Computed values

* cubic CdTe: PBEsol0 calculated energy band gap 1.78 eV; vs lab value: band gap 1.44 eV (298 K)
* Janus PtSSe (space group P3m1), sheet, 4 layers: PBE+D3(BJ) (remark: doubtful) work function 5.60 eV
* ordered NiGe0.5Si0.5 (110) surface (space group Pmm2), 9.0 Å film: LDA work function 4.78 eV
* RuLaSi3 (space group I4mm): GGA-PBE mean atomic volume 18.3 Å^3/atom
* 3R-MoS2 (space group R3m), 2D sheet, 1 layer: HSE06@PBE (remark: doubtful: the step to a band edge, which was taken from another method's bands, may not hold here) EA 3.81 eV; vs lab value: MoS2 (P63/mmc): electron affinity 4 eV
* luzonite-type In0.25Ga0.75N: r²SCAN S-wave velocity of the polycrystalline material 3.796 km/s, Debye temperature from elastic constants 544.8 K
* MoReS2Te2 (space group Cm), sheet, 1 layer: optB86b-vdW (remark: doubtful) work function 3.85 eV
* Sc6Se3TeS5, 2D sheet: GGA-PBEsol (remark: doubtful) VBM depth below vacuum 6.23 eV
* ReO3-type WO3, Ar_i^{0} center, 32-atom cell: r²SCAN maximum displacement of a host atom from its unrelaxed position 0.051 Å
* Al5GaP3As3 (space group P3m1), S_As center (site 1 of 3), 8.33% S: r²SCAN unit cell dimension a 3.933 Å, lattice parameter c 19.21 Å, average bond length at the dopant site (4 nearest neighbors) 2.443 Å, change in average atomic volume -0.811 %
* B3 BeS: GGA-PBE ⟨ε_∞⟩ 5.245, polarization-averaged long-wavelength refractive index 2.290, birefringence (n_e − n_o) 0.000
* Sn4Ni3Co3TeS3 (space group Cm): r²SCAN formation energy per atom -0.21 eV per atom
* K2SBr3I3 (space group R3m): LDA formation energy per atom -1.08 eV per atom
* MgHg2S3 (space group P3m1), (11-20) surface, 6.2 Å film: HSE06@PBE EA 4.06 eV
* LiBr (space group I4/mmm), V_Br^{0} center, under +2% of biaxial strain in the (001) plane, 32-atom cell: HSE06@PBE calculated largest gap near E_F 3.987 eV, calculated highest occupied to lowest unoccupied eigenvalue gap 0.982 eV, total magnetic moment per cell 1 μB, maximum local spin moment 0.014 μB; vs lab value: undoped LiBr (NaCl structure, Fm-3m): band gap 7.6 eV
* SrRbCO3F, (11-20)-oriented slab, about 8 Å thick, with S for the outermost O: LDA VBM depth below vacuum 5.44 eV
* Pb2Mo (0001) surface (space group P6222), 12.6 Å film: LDA (remark: doubtful: the cell's symmetry or starting geometry may have kept it from a lower structure) work function 4.40 eV
* LiZn (space group Fd-3m), (001) surface, 7.4 Å film: LDA specific surface energy 1.08 J/m^2
* NiPtGe2 (100) surface (space group Pmn21), 3.6 Å film: PET-OMat-S (machine-learned potential) specific surface energy 0.81 J/m^2
* Ti4Co3IrSb4 (space group P-43m): PET-OMat-S (machine-learned potential) bulk modulus B 133 GPa
* Al6PAs4Sb (space group P3m1), Si_As center (site 3 of 4), 1 in 16: PW91 calculated largest gap near E_F 0.735 eV, calculated highest occupied to lowest unoccupied eigenvalue gap 0.000 eV
* α-Nb2C (space group Pnma), V_C^{0} center, 24-atom cell, C-rich: WC (remark: doubtful: it includes the strain energy of another functional's geometry) defect formation enthalpy ΔH_f 3.06 eV
* Sc2Ni2Sn (space group P4/mbm): PET-OMat-S (machine-learned potential) mean atomic volume 17.1 Å^3/atom; vs lab value: volume 17.00 Å³/atom (diffraction)
* Nb2TiN3 (space group Cmcm), Hf_Nb center (site 1 of 2), 12.5% Hf: GGA-PBEsol DOS near E_F (about ±0.4 eV) 0.385 states/eV per atom